First-principles data

Calculations on Mg3GaN3 (space group P63/mmc) with PBEsol yield an average volume per atom of 13.8 A^3/atom. Calculations on Ba2HgAs2 (space group Cmc21) with PBEsol yield an average volume per atom of 31.4 A^3/atom. Experiment gives unstrained Ta2Co (I4/mcm) a volume of 15.49 Å³/atom (diffraction). Calculations on Ta2Co (space group I4/mcm) (uniaxial strain ∥ [110]: -3%) with PET-OMAD-S (machine-learned potential) yield an average volume per atom of 15.0 A^3/atom. With DD-PBE0, we obtain for carbon disulfide (space group Cmce) (under 2 GPa pressure) a calculated minimum direct band gap of 4.331 eV. With HSE06, we obtain for HfZr7B4N4 (space group Cm) a calculated band gap Eg of 0.00 eV. With r2SCANh, we obtain for CdMg4SeTe4 (space group Imm2) a calculated band gap Eg of 2.86 eV. With LDA, we obtain for Pb2STe (space group R-3m) (R3m order with 50% unlike pairs) (remark: doubtful: it includes the strain energy of another functional's geometry) a total energy with respect to the R-3m configuration with 25% unlike-atom pairs of -1.145 meV/atom. Calculations on PdAg3Au3In5 (space group P3m1) with LDA yield a ΔHf of -0.08 eV/atom. Calculations on RePd5Pb (space group P4/mmm) with PET-OMat-S (machine-learned potential) yield a lowest zone-center optical phonon frequency (negative if imaginary) of 67.91 1/cm. Calculations on Mn3FePd4 (space group P4/mmm) with PBEsol (remark: not the ground state) yield a bulk modulus of 163 GPa. With HSE06, we obtain for nickel titanate (space group R32) (R32 configuration, 88% heteroatomic pairs) (remark: not the ground state; doubtful: it includes the strain energy of another functional's geometry) a total energy with respect to the R-3 configuration with 25% unlike-atom pairs of 46.69 meV/atom. Calculations on In7Te (space group Fm-3m) with HSE12s+SOC yield a calculated band gap Eg of 0.00 eV.